DFT results

[r2SCAN] Ti6Zr2N7 (Fm-3m): D_calc = 5.72 g/cm3, E_hull (compound itself excluded from the hull) = 79 meV per atom, E_coh per atom = 6.67 eV atom⁻¹, electronic density of states at the Fermi level N(EF) = 0.58 per eV per atom
[r2SCAN with independent particles and HSE06's gap, at 589 nm] Ba4SrH4(CN2)3 (P4/mbm), gap: HSE06, wavelength: 589, thickness: 500: index of refraction at λ = 589 nm (if hν is below the direct bandgap) = 1.96, birefringence at 589 nm (if below the direct band gap) = 0.168
[r2SCAN] Ta12Au2N11 (P63/mmc): total magnetic moment per atom = 0.0 Bohr magnetons per atom
[r2SCAN+rVV10] BiLaSbI3 (P3): total magnetic moment per atom = 0.0 Bohr magnetons per atom
[r2SCAN+rVV10] Cs2HgSnS4 (Pbca): cell volume per atom = 34 A^3/atom
[a learned potential (on structures that it relaxed and DFT didn't)] nickel orthovanadate (P4332), ion: Cu, by: interstitial, directions: 1: lowest barrier to long-range interstitial Cu migration from a machine-learned interatomic potential = 2.67 eV
[r2SCAN+rVV10] CsNaC14Bi6 (P6): formation enthalpy = 0.0 eV atom⁻¹
[r2SCAN+rVV10] ReW2VZr2O16 (P-1): total magnetic moment per atom = 0.0 Bohr magnetons per atom
[r2SCAN+rVV10] Nb40Cs2Sb11Te4I2 (Imm2): cell volume per atom = 22 A^3/atom
[r2SCAN] Fe16ZrHf3Sc4 (R3m), (0001) surface: γ_surf = 2.3 J m-2
[HSEsol] ordered Hf0.5Ti0.5O2 (P2/c): cell volume per atom = 10 A^3/atom
[RPBE] In5Rh6Ta (Cmmm), (010) surface: DFT-RPBE adsorption energy Ead of molecularly adsorbed H2 = -0.22 eV
[r2SCAN] Ta12S7 (P2/c): cell volume per atom = 18 A^3/atom
[RPBE] FeMn2N3 (P63/mmc), (0001) surface: Ead of O using RPBE = 1.31 eV
[an estimate of Ce³⁺'s light (r2SCAN+U ΔSCF and a learned potential's force constants)] CaZnS2O8 (C2/m), site: Zn: estimated Ce³⁺ Stokes shift = 0.19 eV, estimated bandwidth of each component of the Ce³⁺ emission doublet at 300 K = 176 meV
[r2SCAN+rVV10] Pt2AuSb2Te4 (P-3m1): cell volume per atom = 25 A^3/atom
[r2SCAN] Pd2Ta (Cmcm): D_calc = 13.91 g/cm3, E_hull (compound itself excluded from the hull) = 18 meV per atom, E_coh per atom = 5.82 eV atom⁻¹, electronic density of states at the Fermi level N(EF) = 0.47 per eV per atom
[r2SCAN] Be4Ni3Co2Si2 (Immm), (101) surface: workfunction = 4.4 eV
[G0W0@r2SCAN] thallium(III) arsenate (Cmcm): calculated G₀W₀ gap = 2.41 eV
[HSE06] CdCuGeO4 (Imma): cell volume per atom = 11 A^3/atom
[HSEsol] In18GeSb6S35 (Pm): calculated SOC-corrected band gap = 0.51 eV, D_calc = 4.76 g/cm3, E_hull (compound itself excluded from the hull) = 78 meV per atom
[r2SCAN] BeZn6HgTe8 (P-42m): cell volume per atom = 29 A^3/atom
[HSE06] molybdenum sulfide selenide (P-6m2): calculated band gap = 1.0 eV; vs observed: MoSeS (P3m1): optical gap = 1.78 eV (film, 1 layer, 0 K, photoluminescence of the neutral exciton)
[r2SCAN] Ni2Gd3B2N3 (I4/mmm), neutral N vacancy: total magnetic moment difference (cell with one vacancy minus perfect cell) = 1.42 μ_B
[r2SCAN] LaRhGe2 (Cmcm): D_calc = 7.76 g/cm3, E_hull (compound itself excluded from the hull) = -13 meV per atom, E_coh per atom = 5.21 eV atom⁻¹, electronic density of states at the Fermi level N(EF) = 0.44 per eV per atom
[r2SCAN+rVV10] Sr4Sb2S (I-42d): cell volume per atom = 33 A^3/atom
[r2SCAN+rVV10] MnI2 (P-3m1): dω/dP of the highest-frequency Γ-point mode = 3.42 cm⁻¹ per GPa, mode Grüneisen parameter γi for the highest zone-centre optical mode = 0.33, dω/dP of the highest Raman-active mode = 6.73 cm⁻¹ per GPa, γ_min for Γ-point modes with ω > 50 cm⁻¹ = 0.33, bulk modulus under hydrostatic pressure = 18 GPa, maximum zone-center phonon frequency without the nonanalytic correction = 180 1/cm
[r2SCAN, against HSE06's band edges] defect chalcopyrite zinc aluminum telluride, H in an interstitial position: donor energy level below the bottom of the conduction band = 1.38 eV, acceptor transition level relative to the valence band maximum = 1.13 eV, depth of the deepest CTL from the closest band edge = 1.13 eV, formation energy of H_i⁺ at the VBM relative to H2 gas = 0.71 eV
[r2SCAN] Zr3As (Cmcm): calculated band gap = 0.0 eV
[r2SCAN] Hf4As8O27 (P1): D_calc = 4.71 g/cm3, E_hull (compound itself excluded from the hull) = 33 meV per atom, E_coh per atom = 5.27 eV atom⁻¹
[r2SCAN] W6V3RbSi18N36 (P-6m2): D_calc = 4.79 g/cm3, E_hull (compound itself excluded from the hull) = 19 meV per atom, E_coh per atom = 6.12 eV atom⁻¹, electronic density of states at the Fermi level N(EF) = 0.11 per eV per atom
[GW (G0W0@r2SCAN)] Sn3Mg3Sb2I12 (P3m1), start: r²SCAN: calculated band gap = 1.6 eV